Li2TaNbO6 (R3) was studied in HSE06, where its calculated E_gap equals 5.0 eV.
GeSnSSe (R3m) was studied in GW (G0W0 from PBE) (remark: doubtful: the gap is so narrow that the bands may be crossed or inverted), where its calculated E_gap equals 0.1 eV.
Experimentally, Ga0.75Al0.25N (alloy, P63mc) has a band gap of 3.95 eV (film, 106 nm, 300 K, spectroscopic ellipsometry). Within GW (G0W0 from PBEsol), ordered Ga₀.₇₅Al₀.₂₅N (P3m1) (+1% biaxial (0001) strain at constant perpendicular cell length) is found to have a calculated E_gap of 3.7 eV.
Within PBEsol, Ti₅Nb₅Ge₆ (Amm2) ([100] axis strained uniaxially by +3.6%) is found to have a calculated E_gap of 0.0 eV.
Within HSEsol, GaAl4PAs4 (R3m) (-1% biaxial strain in the (0001) plane) is found to have a calculated E_gap of 1.8 eV.
Experiment gives MgSiN2 (Pna21) a band gap of 5.6 eV (X-ray emission and absorption). magnesium silicon nitride (P3m1) was studied in GW (G0W0 from PBE), where its calculated E_gap equals 3.0 eV.
In experiments on unstrained CuAl (body-centered orthorhombic), the band gap is 0 eV (metallic, no gap). Within PBEsol, CuAl (P-6m2) (-2.25% uniaxial strain along [0001]) is found to have a calculated E_gap of 0.0 eV.
Experiment gives Ba2ZrTiO6 (alloy, Pm-3m) a band gap of 3.3 eV (diffuse reflectance). Within RPBE, Ba2ZrTiO6 (Pmm2) is found to have a calculated E_gap of 2.4 eV.
InAlO₃ (R32) was studied in PBE0@PBE, where its calculated E_gap equals 4.6 eV.
Within GW (G0W0 from PBE), Sc3C2Br (P-3m1) (on the lattice of Sc3C2Cl) is found to have a calculated E_gap of 0.8 eV.
Within HSE06@PBE, Hf3SnO8 (Amm2) is found to have a calculated E_gap of 4.8 eV.
Within HSE06, Cs₃BrI₂ (P4/mmm) (+1.5% biaxial (001) strain at constant perpendicular cell length) is found to have a calculated E_gap of 4.9 eV.
Within LAK, TaNbC2 (P-6) is found to have a calculated E_gap of 0.0 eV.
LaAgZnAs₂ (P3m1) was studied in HSE06@PBE, where its calculated E_gap equals 0.7 eV.
Within PBEsol, Ga₂AlP₂Sb (P3m1) (in the Ga₂AlP₂As lattice) is found to have a calculated E_gap of 0.0 eV.
As measured, GaSb0.75As0.25 (alloy, F-43m) has a band gap of 0.68 eV (polycrystal, 300 K, optical). Within rSCAN, ordered GaSb₀.₇₅As₀.₂₅ (P3m1) is found to have a calculated E_gap of 0.0 eV.
Within HSE06@PBE, CdMg2O3 (Cm) is found to have a calculated E_gap of 2.8 eV.
In the lab, CuI (sphalerite, F-43m) at ambient pressure shows a band gap of 3.06 eV (298 K). Within GW (G0W0 from PBE), γ-CuI (F-43m) (at 4 GPa) is found to have a calculated E_gap of 1.9 eV.
Within r2SCAN, BaPbTi₂O₆ (Pmm2) is found to have a calculated E_gap of 2.4 eV.
Within PBEsol, CeC₃O₆H₃ (R3m) (biaxial ε_∥ = -2%, (0001) plane) is found to have a calculated E_gap of 0.0 eV.
In experiments on unstrained C (diamond, Fd-3m), the band gap is 5.45 eV (298 K). carbon (Fd-3m) ([001] axis strained uniaxially by -1%) was studied in GW (G0W0 from PBEsol), where its calculated E_gap equals 5.2 eV.
Within PBEsol, lithium hexafluoromanganate(IV) (P-31m) is found to have a calculated E_gap of 2.1 eV.
Sc₂InGaO₆ (R3) (+2% biaxial (11-20) strain at constant perpendicular cell length) was studied in PBE, where its calculated E_gap equals 3.5 eV.
Within r2SCAN, LuCoFeO4 (R3m) is found to have a calculated E_gap of 0.0 eV.